DFT results

When CsCa(CN)3 (Fm-3m) is calculated with HSE, the calculated least direct gap is 6.68 eV.
When fourfold vacancy in HfO2 at Δμ(O) = −3 eV is calculated with VASP (PBEsol, Makov-Payne), the depth of the first electron is 1.83 eV, the optical depth of the first electron is 2.94 eV, the correlation energy U is 0.350 eV and the binding energy is 0.000 eV.
When RbCuTe (P6$_3$/mmc, No. 194) is calculated with HSE, the calculated least direct gap is 1.59 eV.
We ran r²SCAN on LaPaF$_8$ (P422, No. 89) and found that its net moment is 0.00 μB/atom.
When the (150) AcNiGe$_2$ surface (Cmcm, No. 63) (non-spin-polarized) is calculated with r²SCAN, the surface energy is 0.79 J/m2.
We ran GGA-PBE on the (111) surface of Ni5CuSi2 (P4/mmm) (no spin) and found that its surface energy is 1.87 J/m2.
When L12 LuGa$_3$ is calculated with r²SCAN, the density is 8.84 g/cm³, the energy above competing phases is -25 meV/atom, the cohesive energy is 3.71 eV/atom and the states at Fermi level is 0.41 per eV per atom.
When the (0001) surface of KPa2As3 (P-3m1) is calculated with GGA-PBE, the surface energy is 0.45 J/m2.
We ran r²SCAN on NaBiO$_3$ (R3c, No. 161) and found that its volume is 13.2 Å³/atom. As measured, NaBiO3 (R-3) has a volume of 14.30 Å³/atom (diffraction).
When the (0001) surface of BaPd2 (P6/mmm) is calculated with GGA-PBE, the work function is 1.79 eV.
We ran GGA-PBE on the (001) surface of LaTiNb3 (P4/nmm) and found that its work function is 2.75 eV.
When LaHfIr$_2$ (Cmcm, No. 63) (non-spin-polarized) is calculated with r2SCAN+rVV10, the volume is 20.5 Å³/atom.
When CuAuO2 (C2/m) is calculated with r²SCAN (remark: the magnetic order is undecided), the largest atomic moment is 0.19 μB, the magnetisation is 0.07 T, the size of the spin polarisation at Fermi level is 74 % and the lead of parallel spins over the best other order is 0.0 meV per magnetic atom.
We ran r2SCAN+rVV10 on K$_2$SnBr$_6$ (P4/mnc, No. 128) and found that its volume is 31.8 Å³/atom.
We ran RPBE on the (001) GdCu$_2$Sn$_2$ surface (P4/nmm, No. 129) and found that its adsorption energy of C by RPBE is 3.27 eV.
When Li$_4$Re$_4$O$_7$SeF$_{14}$ (Pma2, No. 28) (non-spin-polarized) is calculated with r2SCAN+rVV10, the energy of formation is -2.26 eV/atom.
When the SiHCl(CN)$_2$ system is calculated with VASP (PBE-MBD), the lattice energy is 83.6 kJ/mol and the molar volume is 78.0 cm³/mol.
When Na$_2$Y$_8$Au$_9$ (I4/mmm, No. 139) is calculated with r2SCAN+rVV10, the net moment is 0.00 μB/atom.
When the (010) ZnSbO$_2$Cl surface (Cmcm, No. 63) is calculated with band alignment in G0W0 (on r2SCAN's bands), the ionisation energy by G0W0 is 9.30 eV and the electron affinity by G0W0 is 4.76 eV.
When WS$_2$–MoS$_2$ alloy (25% MoS$_2$) doped with Nb to 10^20.62 cm⁻³, grown at 1000 °C, anion share 1 and a hydrogen partial pressure of 10^−4 bar, with a post-growth anneal at 675 °C is calculated with HSE06 defect energies with mass action (remark: hydrogen from H2 or its compound with the anion, whichever gives it the lower chemical potential), the log10 of the holes per cm³ is 20.62 and the supersaturation is 0.139 eV.
When HfN on nitride planes Al·Al·Al·Al·Al·Al·Al·Al·Al·Al·Al·Al·Al·Ga on GaN at +0% strain, In in channel plane 3 is calculated with GGA-PBEsol (remark: planes in order from the GaN), the sheet density is 48.9 10¹²/cm², the mean barrier height is 1.20 eV, the least buckling of a nitride plane is 0.55 Å, the depth of the electron gas is 5.38 Å and the subband splitting is 1.03 eV.
We ran r²SCAN on LaZrPtH (P4/nmm, No. 129) and found that its net moment is 0.00 μB/atom.
We ran GGA-PBE on PtAl (Cmcm, No. 63) and found that its energy of formation is -0.83 eV/atom. Measurements on PtAl (P213) find a formation enthalpy of -47.95 kcal/mol, or -1.04 eV/atom (298 K).
When ThNH (R$\bar{3}$m, No. 166) is calculated with r2SCAN+rVV10, the volume is 15.1 Å³/atom.
We ran r2SCAN+rVV10 on Cs$_5$Ca$_2$Sn$_2$Cl$_{13}$ (I4mm, No. 107) and found that its calculated band gap is 1.27 eV.
When Sc3IrGa3Ge2 (Pm) is calculated with r²SCAN, the net moment is 0.00 μB/atom.
When interstitial H in SbO(PO4) (C2/c) is calculated with the study of a defect (r2SCAN, against HSE06's band edges, with one trapped carrier's self-interaction removed), the defect's formation energy in mid-gap, under the growth that favours it is -0.35 eV.
We ran r²SCAN on Ce$_3$Ni$_2$B$_2$N$_3$ (I4/mmm, No. 139) and found that its calculated band gap is 0.00 eV.
When GaAlWO$_6$ (P312, No. 149) is calculated with r2SCAN+rVV10, the net moment is 0.00 μB/atom.
We ran r2SCAN+rVV10 on pyrochlore Cd$_2$Sb$_2$O$_7$ and found that its net moment is 0.00 μB/atom.
We ran r2SCAN+rVV10 on BiScGeTe$_4$ (C2/m, No. 12) and found that its energy of formation is -0.60 eV/atom.
When LiPdH (P4/mmm, No. 123) is calculated with r²SCAN, the density is 6.27 g/cm³, the cohesive energy is 3.07 eV/atom and the states at Fermi level is 0.14 per eV per atom.